Calculated properties

* CdSnSe<sub>2</sub> in P-6m2, P = 6 GPa: r²SCAN+rVV10 change in volume -20.12 %
* In<sub>4</sub>GaBP<sub>6</sub> in Cm: r²SCAN computed smallest direct gap 0.726 eV
* Pb<sub>3</sub>HfSn<sub>2</sub>O<sub>9</sub> in P4/mmm, P = 5 GPa: PBE computed smallest direct gap 2.499 eV
* SnSiO<sub>4</sub> in Cmmm, (100)-plane biaxial strain: -1.6%: PBE longest distance from Sn to its first shell of neighbours 2.069 Å, strain normal to the (100) plane 0.751 %
* GeBi<sub>2</sub>Sb<sub>2</sub>Te<sub>7</sub> in P3m1: LDA (remark: doubtful: the gap is so narrow that the bands may be crossed or inverted) computed band gap 0.1 eV
* In<sub>2</sub>Ga<sub>3</sub>N<sub>5</sub> in R3m: PET-MAD-S 1.6 (machine-learned potential) (remark: without LO-TO splitting) highest zone-center phonon frequency 714 cm-1
* Hf<sub>2</sub>Ti<sub>2</sub>VN<sub>5</sub> in R-3m: LAK density of states within about 0.2 eV of the Fermi level 0.459 states/eV per atom
* ZrSn4S10 in P-3m1: GLLB-SC mean electron effective mass 0.61 m_e
* GaAlAsSb in R3m, +3% (0001) biaxial strain, out-of-plane dimension fixed: PBEsol (remark: doubtful: the gap is so narrow that the bands may be inverted) mean electron effective mass 0.05 m_e
* PtPdTeSe3 in Pc: rev-vdW-DF2 shortest distance from Te to its first shell of neighbours 2.593 Å, longest distance from Te to its first shell of neighbours 2.629 Å
* TiVCu<sub>2</sub> in Pmm2: PBE lattice constant a 2.611 Å, lattice constant b 4.543 Å, lattice constant c 4.547 Å, density 6.956 g/cm³, mean distance to the nearest neighbour 2.595 Å
* tetragonal lead titanate, [001] axis strained uniaxially by +1.6%: GW (G0W0@PBE) (remark: doubtful: the step to a band edge, which was taken from another method's bands, may not hold here) computed band gap 3.8 eV
* Co<sub>4</sub>MgGe in P-6m2: SevenNet-l3i5 (machine-learned potential) volume 12 Å³/atom
* BiInSe<sub>3</sub>, two-dimensional structure, ΔL/L<sub>0</sub> = +3.6% along the in-plane direction orthogonal to a shortest lattice vector, other dimensions clamped: HSE06@PBE electron affinity 4.9 eV
* cubic molybdenum trioxide, keeping the OsO<sub>3</sub> lattice: r²SCAN computed band gap 0.2 eV; vs expt.: unstrained MoO3 (orthorhombic layered, Pnma): band gap = 3.0 eV
* BaSiN<sub>2</sub> in R3m: PBE+D3(BJ) volume 16 Å³/atom; vs expt.: BaSiN2 (Cmce): volume = 15.09 Å³/atom (150 K, diffraction)
* HfPt<sub>3</sub>Se<sub>8</sub>, two-dimensional structure, both in-plane lattice constants changed by +2.4%: PBE energy relative to the unstrained cell 10.96 meV/atom, mean in-plane stress, positive in tension 1.774 N/m
* Na<sub>4</sub>Hg<sub>2</sub>SbAs in Amm2: PET-MAD-S 1.6 (machine-learned potential) volume 26 Å³/atom
* NbCoCu in Imma: PBEsol longest distance from Cu to its first shell of neighbours 2.384 Å
* pyrochlore lutetium titanate in Fd-3m: rSCAN (remark: doubtful: it includes the strain energy of another functional's geometry) formation energy -3.6 eV/atom
* TiC (titanium carbide) in Fm-3m, keeping the TiN lattice: PET-OMAD-S (machine-learned potential) longitudinal speed of sound in a polycrystal 9.514 km/s, transverse speed of sound in a polycrystal 5.626 km/s, elastic Debye temperature 883.0 K; vs expt.: unstrained TiC (Fm-3m): longitudinal speed of sound = 10.03 km/s (298 K), transverse speed of sound = 6.1 km/s (ceramic, 96% dense, pulse-echo ultrasonic), Debye temperature = 923 K
* Ga<sub>2</sub>AlAs<sub>3</sub> in P3m1, (0001)-plane biaxial strain: +1.2%: GLLB-SC computed band gap 1.1 eV
* CrB-type calcium monosilicide, [010] axis strained uniaxially by -2%: AM05 computed band gap 0.0 eV
* α-germanium nitride: SevenNet-l3i5 (machine-learned potential) formation energy -0.1 eV/atom; vs expt.: Ge3N4 (phase not stated): formation enthalpy = -15.7 kcal/mol (298 K)